{"compound": "HfSTe", "system": "vanadium dopant on a Hf site in a sheet, under +2% of biaxial strain in its plane, 8.33% V", "method": "DFT-LDA", "remark": "doubtful", "electron work function [eV]": 5.3}
{"compound": "ScGa2AlO6", "space_group": "R3, #146", "method": "DFT (PBEsol)", "cell volume per atom [Å3/atom]": 10}
{"compound": "HfIr3", "system": "(111) film, about 9 Å thick, with Zr for the outermost Hf", "method": "r2SCAN meta-GGA", "electron work function [eV]": 4.8}
{"compound": "ordered In0.5Ga0.5As0.5Sb0.5", "space_group": "Cm, #8", "method": "DFT (PBEsol)", "cell parameter a [Å]": 15.99, "unit-cell parameter b [Å]": 4.295, "unit-cell parameter c [Å]": 7.461, "ρ [g/cm³]": 5.575, "average nearest-neighbour interatomic distance [Å]": 2.561, "interaxial angle β in the conventional cell [deg]": 117.5}
{"compound": "yttrium hexaboride (YB6)", "space_group": "Pm-3m, #221", "system": "(111) surface, 4.7 Å film", "method": "DFT (PBE)", "remark": "doubtful: the gap is so narrow that the bands may be crossed or inverted", "calculated E_g [eV]": 0.1}
{"compound": "ordered K0.5Li0.5NbSe2", "space_group": "P-3m1, #164", "system": "(11-20) surface, 7.0 Å film", "method": "DFT (PBE)", "remark": "doubtful: the gap is so narrow that the bands may be crossed or inverted", "calculated E_g [eV]": 0.1}
{"compound": "TiSnS4", "system": "(110) surface slab, about 8 Å thick (on the ordered crystal's own axes)", "method": "DFT (PBEsol)", "cell parameter a [Å]": 7.133, "unit-cell parameter b [Å]": 7.133, "average nearest-neighbour interatomic distance [Å]": 2.384, "thickness d from the bottommost to the topmost atom [Å]": 5.686}
{"compound": "Y3TlZnAs4", "space_group": "P-43m, #215", "method": "PET-OMat-S (machine-learned potential)", "cell volume per atom [Å3/atom]": 33}
{"compound": "ordered Ga0.5Al0.5N", "space_group": "R3m, #160", "system": "Sn_{Ga} center, 1 in 7", "method": "DFT (PBE)", "cell parameter a [Å]": 3.193, "unit-cell parameter c [Å]": 15.70, "⟨d_NN⟩ (dopant site, 4-fold coordination) [Å]": 2.112, "relative change in volume per atom [%]": 3.151}
{"compound": "yttrium scandium aluminum oxide YScAl2O6", "space_group": "R3, rhombohedral", "system": "mercury-for-scandium substitution, 1 in every 4 substituted", "method": "r2SCAN meta-GGA", "total spin magnetic moment of the cell [μB]": 1, "largest atomic spin magnetic moment [μB]": 0.149}
{"compound": "zinc diphosphide (ZnP2)", "system": "(001) surface slab, about 14 Å thick, with Sb for the outermost P", "method": "DFT (PBEsol)", "electron affinity (EA) [eV]": 3.2}
{"compound": "TiNiCu", "space_group": "I4mm, #107", "system": "(110) surface, 4.3 Å film", "method": "DFT (PBE)", "density of states within about 0.2 eV of the Fermi energy [states/eV per atom]": 0.857}
{"compound": "Co2Cu3", "space_group": "Immm, #71", "method": "DFT (PBEsol)", "cell volume per atom [Å3/atom]": 11}
{"compound": "TiS3", "system": "sheet", "method": "r²SCAN+D3(BJ)-ATM", "electron affinity (EA) [eV]": 5.0}
{"compound": "WNbSe2Te2", "space_group": "P3m1, #156", "system": "Va_{Nb}^0 center, 24-atom cell", "method": "PBE+D3(BJ)", "density of states within about 0.4 eV of the Fermi energy [states/eV per atom]": 0.295}
{"compound": "Mo3Al", "space_group": "Immm, #71", "system": "(010) surface, 4.4 Å film", "method": "DFT-LDA", "calculated E_g [eV]": 0.0, "lab value": "bulk Mo3Al (Pm-3n): band gap = 0 eV (a metal, no gap)"}
{"compound": "zinc-blende NbN", "space_group": "F-43m", "system": "(110) surface, 10.1 Å film", "method": "r2SCAN meta-GGA", "surface energy [J m⁻²]": 1.0}
{"compound": "IrNiSi2", "system": "(010) film, about 12 Å thick (on the ordered crystal's own axes), with Pt for the outermost Ir", "method": "DFT (PBE)", "electron work function [eV]": 4.6}
{"compound": "TiBiFe2O6", "space_group": "R3, #146", "method": "WC", "remark": "not the ground state", "largest atomic spin magnetic moment [μB]": 3.716}
{"compound": "ordered In0.5Ga0.5S0.5Se0.5", "space_group": "P-3m1, #164", "system": "Va_{Ga}^0 center, 32-atom cell, from the pure elements", "method": "PBE+D3(BJ)", "ΔE_f [eV]": 2.4}
{"compound": "ordered In0.5Ga0.5P0.5As0.5", "space_group": "P3m1, #156", "system": "Ga_{As}^0 center, 36-atom cell", "method": "DFT (PBE)", "calculated highest occupied to lowest unoccupied eigenvalue gap [eV]": 0.000}
{"compound": "berndtite (stannic sulfide)", "space_group": "P-3m1, #164", "system": "ultrathin sheet, 1 layer", "method": "r²SCAN+rVV10", "electron affinity (EA) [eV]": 5.2, "lab value": "SnS2 (P-3m1): electron affinity = 4.16 eV (single crystal, 300 K, slight surface contamination, possible band bending, XPS and IPES)"}
{"compound": "lithium bisulfide (LiHS)", "space_group": "Ama2, #40", "system": "Li_{i}^0 center, 48-atom cell, from the pure elements", "method": "r2SCAN meta-GGA", "remark": "doubtful: it includes the strain energy of another functional's geometry", "ΔE_f [eV]": 1.2}
{"compound": "Hf4CNS2", "space_group": "P-3m1", "method": "DFT (PBE)", "density of states within about 0.4 eV of the Fermi energy [states/eV per atom]": 0.326}
{"compound": "In2Ga9GeAs12", "space_group": "P3m1, #156", "system": "middle pair", "method": "DFT (PBEsol)", "remark": "doubtful", "total spin magnetic moment of the cell [μB]": 0.104, "largest atomic spin magnetic moment [μB]": 0.006}
{"compound": "ordered Hf0.5Zr0.5SnO4", "space_group": "Pmm2, #25", "method": "r2SCAN meta-GGA", "formation energy [eV per atom]": -2.6}
{"compound": "ordered GaSe0.75S0.25", "system": "Se_{Ga}^0 center (site 4 of 4) in a sheet, 32-atom cell", "method": "DFT (PBEsol)", "remark": "doubtful", "electron affinity (EA) [eV]": 5.2}
{"compound": "scandium sesquitelluride (Sc2Te3)", "space_group": "R-3m, #166", "system": "ultrathin sheet, 2 layers", "method": "PBE+D3(BJ)", "electron affinity (EA) [eV]": 4.8}
{"compound": "ZrSiC2", "space_group": "R3m, #160", "system": "(11-20) surface, 9.9 Å film", "method": "PBE+rVV10L", "remark": "doubtful: it includes the strain energy of another functional's geometry", "surface energy [J m⁻²]": 1.4}
{"compound": "WZ aluminium arsenide", "system": "H_{i}^0 center, 36-atom cell", "method": "DFT-LDA", "remark": "doubtful", "total spin magnetic moment of the cell [μB]": 0.258, "largest atomic spin magnetic moment [μB]": 0.018}
{"compound": "BaCaF4", "space_group": "R-3m", "system": "(11-20) surface, 8.3 Å film", "method": "optB88-vdW", "remark": "doubtful: it includes the strain energy of another functional's geometry", "surface energy [J m⁻²]": 0.5}
{"compound": "MnSe", "space_group": "P63/mmc", "system": "(10-10) surface, 13.1 Å film", "method": "DFT (PBE)", "remark": "not the ground state", "electron work function [eV]": 4.8}